Task: estimate the DFT (r2SCAN) result for a neutral v_Na center in tetragonal CsNaMg2Sb2 (P4mm, tetragonal) (24-atom cell).
Answer: average outward relaxation of the first-neighbor shell around the defect -0.012 Å and maximum host-atom displacement 0.102 Å

Task: estimate the rev-vdW-DF2 result for a neutral Ir_i center in tetragonal BaPtIrGe2 (I-4m2, tetragonal) (25-atom cell).
Answer: density of states within about 0.4 eV of the Fermi energy 0.370 states/eV per atom

Task: estimate the DFT (r2SCAN) result for hexagonal TiNi2Al (P6_3/mmc, hexagonal).
Answer: a-axis length 3.990 Å and unit-cell edge length c 7.576 Å

Q: What does DFT-PBEsol give for rock-salt SnTe (Fm-3m)?
A: The cell volume per atom is 31 Å³/atom.
Experiment gives it a volume of 31.11 Å³/atom (diffraction).

Q: What does PET-MAD-S 1.6+D3(BJ) (machine-learned potential) give for Al2BP2As (I-4m2) (remark: without LO-TO splitting)?
A: The ω_max(Γ) is 653 1/cm.

Q: What does MS0 give for W3VS7Te (P3m1)?
A: The density of states within about 0.4 eV of the Fermi energy is 0.102 states/eV per atom, the spin polarization near E_F is -49.06 % and the highest spin moment of any atom is 0.896 μB.

Task: estimate the r²SCAN+D3(BJ) result for a neutral Se_i center in trigonal Sn2Pt3S2Se8 (P3m1, trigonal) (45-atom cell).
Answer: density of states within about 0.4 eV of the Fermi energy 0.139 states/eV per atom

Task: estimate the r²SCAN+D3(BJ) result for a Te_Se center in rhombohedral HfSn2Se6 (R-3, rhombohedral) (1 in 24).
Answer: a-axis length 6.635 Å, unit-cell edge length c 18.91 Å, average distance from the dopant site to its 3 nearest neighbors 2.912 Å and volumetric strain based on volume per atom 1.156 %

Task: estimate the DFT-PBEsol result for the (110) surface of MnFe2CoNi2 (P4mm) (5.2 Å film).
Answer: nearest-neighbor distance averaged over all atoms 2.426 Å, vertical distance between the film's topmost and bottommost nuclei 4.090 Å and minimum atomic pair distance r_min 2.376 Å

Q: What does DFT-PBEsol give for hexagonal ZrAuIn (P6_3mc, hexagonal)?
A: The density of states within about 0.4 eV of the Fermi energy is 0.408 states/eV per atom.

Q: What does DFT (r2SCAN) give for tetragonal Pt5Al (P4/mmm, tetragonal)?
A: The cell volume per atom is 15 Å³/atom.

Task: estimate the DFT-PBEsol result for monoclinic K4AgAu3Zr2S8 (C2, monoclinic).
Answer: cell volume per atom 25 Å³/atom